Computed values

Within GGA-PBEsol, ZnInAlO4 (space group Imma) (remark: doubtful) is found to have a hole effective mass mh* harmonically averaged over directions of 1.381 m0.
Within rev-vdW-DF2, trigonal SnZr2Te6 (space group P-3m1) (at the lattice parameters of SnPt2Te6) is found to have a density of states within about 0.2 eV of the Fermi energy of 0.402 states/eV per atom.
rhombohedral ordered CeCd0.5Hg0.5O3 (space group R32) (ε_biax = +3.6% in the (11-20) plane, all other strains zero) was studied in GGA-PBEsol, where its strain energy equals 30.05 meV per atom and its mean in-plane stress σ∥ (positive = tensile) equals 8.611 GPa.
Within TPSS, face-centered cubic platinum is found to have an elastic constant C44 of 76.74 GPa, a VRH Poisson's ratio of 0.393, a polycrystalline longitudinal elastic wave velocity vl of 4.114 km s⁻¹, a vt (polycrystal) of 1.730 km s⁻¹ and a θD^el of 234.4 K. As measured, it has a C44 of 76.5 GPa (single crystal, 300 K), a Poisson's ratio of 0.38 (fcc, commercial purity), a longitudinal speed of sound of 4080 m/s (fcc, 293 K), a transverse speed of sound of 1.72 km/s and a Debye temperature of 230 K (fcc).
trigonal TaSn2S3Se3 (space group P3m1) (under an applied pressure of 1 GPa) was studied in PBE+D3(BJ), where its density of states within about 0.2 eV of the Fermi energy equals 0.236 states/eV per atom.
hexagonal SrTiO3 (strontium titanium trioxide) (space group P63/mmc) was studied in GGA-PBEsol, where its length of lattice vector a equals 5.549 Å, its cell parameter along the c axis equals 13.69 Å, its density equals 5.005 g/cm3, its mean nearest-neighbour (NN) spacing equals 2.074 Å, its min. Ti–1NN distance equals 1.894 Å and its distance from titanium to the furthest atom in its first coordination sphere equals 2.004 Å. In the lab, SrTiO3 (Pm-3m) shows a density of 5.123 g/cm³ (298 K).
trigonal ordered Cd0.5Zn0.5S0.75Se0.25 (space group P3m1) ((0001)-plane biaxial strain: +0.5%) was studied in MACE-MPA-0 (machine-learned potential), where its cell volume per atom equals 24 Å3/atom.
HfZrGe2O8 (space group C222) was studied in SevenNet-0 (machine-learned potential) (remark: without LO-TO splitting), where its top zone-centre optical mode equals 838 1/cm.
Within RPBE, zinc-blende aluminum monophosphide (space group F-43m) ((001)-plane biaxial strain: +1.5%) (remark: without LO-TO splitting) is found to have a top zone-centre optical mode of 413 1/cm. In the lab, unstrained AlP (sphalerite, F-43m) shows a zone-centre TO phonon of 439 cm⁻¹ (298 K).
Within GGA-PBE, GaAlAsBi (space group R3m) is found to have a density of states within about 0.2 eV of the Fermi energy of 0.094 states/eV per atom.
A 2D sheet of Si (elemental silicon) was studied in GGA-PBE, where its work function equals 4.6 eV.
trigonal Zn2PI (space group P3m1) was studied in PBE+D3(BJ), where its formation enthalpy equals -0.3 eV/atom.
cubic K3MoBr6 (space group Fm-3m) was studied in HSE06@PBE, where its maximum local spin moment equals 2.314 μB.
Within MACE-MPA-0 (machine-learned potential), monoclinic VNb2TaO8 (space group P2/m) is found to have a cell volume per atom of 12 Å3/atom.
trigonal TiCoNiSi6 (space group P3m1) was studied in LDA (VWN), where its calculated band gap equals 0.0 eV.
C14 HfFe2 (space group P63/mmc) (at 10 GPa) was studied in RPBE, where its net spin moment equals 1.0 Bohr magnetons per atom. In the lab, HfFe2 (MgCu2 type, Fd-3m) at ambient pressure shows a saturation moment per atom of 0.973 μB.
Within LDA, cubic ordered Ti0.5Hf0.5O2 (space group F-43m) is found to have a calculated band gap of 4.1 eV. Experimentally, Ti0.5Hf0.5O2 (orthorhombic, Pbcn) has an optical gap of 3.42 eV (film, as deposited, indirect allowed transition, XPS Hf:Ti 0.48:0.52, optical absorption).
monoclinic ZnSiSe3 (space group Cm) (under an applied pressure of 2 GPa) was studied in HSE06@PBE, where its calculated minimum direct energy gap equals 1.195 eV.
Within GFN1-xTB (tight binding), monoclinic ordered MoS0.75SeTe0.25 (space group Pm) (uniaxial strain ε = -1% along [010]) (remark: doubtful: it relaxed to a cell whose proportions differ from the given one's by over 8%) is found to have a cell volume per atom of 19 Å3/atom.
A 2D sheet of In2SbI was studied in RPBE, where its hole effective mass mh* harmonically averaged over directions equals 0.164 m0.
monoclinic PbS2O5 (space group P21/c) (at the lattice parameters of PbSe2O5) was studied in GGA-PBEsol, where its conduction-band effective mass equals 2.27 m0.
rhombohedral CdCl2 (cadmium dichloride) (space group R-3m) was studied in GW (G0W0@PBE), where its calculated minimum direct energy gap equals 5.569 eV. When CdCl2 (R-3m) is measured, the band gap is 6.4 eV (single crystal, near-normal-incidence reflectance).
rhombohedral Sc2O3 (scandium sesquioxide) (space group R-3c) (uniaxial strain ε = -1% along [1-100]) was studied in GGA-PBEsol (remark: without LO-TO splitting), where its top zone-centre optical mode equals 642 1/cm. Measurements on unstrained Sc2O3 (Ia-3) find a highest zone-centre phonon of 669 cm⁻¹ (powder, Raman).
Within GGA-PBEsol, tetragonal AlNbO4 (aluminum orthoniobate) (space group P-4m2) (remark: doubtful) is found to have a conduction-band effective mass of 0.70 m0.
Within PET-OMat-S (machine-learned potential), tetragonal Ag3Se2 (space group P-421m) is found to have a formation enthalpy of -0.1 eV/atom.
Within GGA-PBEsol, trigonal In6P3As2Sb (space group P3m1) ((0001)-plane biaxial strain: -1.5%) is found to have a strain component in the direction normal to (0001) of 0.948 %.
NbSeTe (space group P-6m2) was studied in PBE+D3(BJ), where its incompressibility equals 47 GPa.
trigonal GaAlNP (space group P3m1) was studied in MACE-MPA-0+D3(BJ) (machine-learned potential), where its formation enthalpy equals -0.5 eV/atom.
hexagonal cadmium(II) telluride (initial structure: wurtzite) was studied in GGA-PBE, where its cell volume per atom equals 36 Å3/atom. Experiment gives CdTe (F-43m) a volume of 34.01 Å³/atom (diffraction).
Within PET-MAD-S 1.6 (machine-learned potential), tetragonal PtAl2 (platinum dialuminide) (space group P4/mmm) is found to have a cell volume per atom of 17 Å3/atom. In the lab, PtAl2 (Fm-3m) shows a volume of 17.20 Å³/atom (diffraction).
A 2D sheet of NbWS4 (under an in-plane biaxial strain of -1.5%) was studied in GFN1-xTB (tight binding) (remark: without LO-TO splitting), where its top zone-centre optical mode equals 426 1/cm.
rhombohedral HfNbCSi (space group R3m) was studied in PET-OMat-S (machine-learned potential), where its G_VRH equals 45.33 GPa, its polycrystalline Young's modulus (Hill) equals 124.7 GPa, its elastic constant C11 equals 246.5 GPa, its elastic constant C12 equals 108.9 GPa, its elastic constant C13 equals 137.2 GPa and its elastic constant C33 equals 242.9 GPa.